{"formula": "chalcopyrite BeCN2", "sg": "No. 122", "xc": "r2SCAN", "calculated density [g/cm^3]": 3.34, "E_compound − E_competing phases [meV atom⁻¹]": 130, "atomization energy per atom [eV atom⁻¹]": 5.71}
{"formula": "zinc (Zn)", "sg": "No. 164", "measured": "Zn (hcp, P63/mmc): density 7.14 g/cm³ (293 K), cohesive energy 1.35 eV per atom", "xc": "r2SCAN", "calculated density [g/cm^3]": 7.41, "E_compound − E_competing phases [meV atom⁻¹]": 15, "atomization energy per atom [eV atom⁻¹]": 1.46, "DOS(E_F) [per eV per atom]": 0.21}
{"formula": "Nb2AsTe2", "sg": "No. 164", "xc": "r2SCAN+D4", "calculated density [g/cm^3]": 7.28, "E_compound − E_competing phases [meV atom⁻¹]": 24, "DOS(E_F) [per eV per atom]": 0.66}
{"formula": "Mg3PoSe2", "sg": "P63/mmc", "xc": "r2SCAN+rVV10", "magnetization M [μB/atom]": 0.00}
{"formula": "KLaVO4", "sg": "No. 129", "xc": "r2SCAN", "magnetization M [μB/atom]": 0.00}
{"formula": "Li2ZnO2", "sg": "No. 122", "xc": "r2SCAN", "magnetization M [μB/atom]": 0.00}
{"formula": "Sr2FeTaO6", "sg": "P4/mbm", "measured": "Sr2FeTaO6 (P21/c): volume 12.57 Å³/atom (diffraction)", "xc": "r2SCAN+U", "mean atomic volume [Å³ per atom]": 12.5}
{"formula": "K2PtI4", "sg": "No. 123", "xc": "r2SCAN+rVV10", "formation energy from the elements [eV atom⁻¹]": -1.00}
{"formula": "Si2H6Te", "sg": "P-1", "xc": "r2SCAN+rVV10", "calculated density [g/cm^3]": 2.28, "E_compound − E_competing phases [meV atom⁻¹]": 6, "atomization energy per atom [eV atom⁻¹]": 2.92}
{"formula": "LuC", "sg": "No. 221", "xc": "r2SCAN", "compression modulus [GPa]": 92}
{"formula": "LiSrP", "sg": "No. 194", "xc": "HSEsol", "magnetization M [μB/atom]": 0.00}
{"formula": "La2O2Se", "sg": "P-3m1", "xc": "PBE", "magnetization M [μB/atom]": 0.00}
{"formula": "UNiSi", "sg": "Pnma", "case": "compare: mixture", "xc": "PBEsol", "volume calculated with the PBEsol functional [Å³ per atom]": 15.09, "PBEsol formation energy [eV atom⁻¹]": -0.519, "highest PBEsol on-site magnetic moment [Bohr magnetons]": 0.00}
{"formula": "CdFeI4", "sg": "No. 82", "xc": "r2SCAN+U+rVV10", "calculated density [g/cm^3]": 4.78, "E_compound − E_competing phases [meV atom⁻¹]": 39}
{"formula": "Li6Hg2S5", "sg": "No. 12", "xc": "HSE06", "calculated E_g (direct) [eV]": 3.63}
{"formula": "CuCd2AlTe4", "sg": "No. 82", "xc": "r2SCAN", "mean atomic volume [Å³ per atom]": 31.0}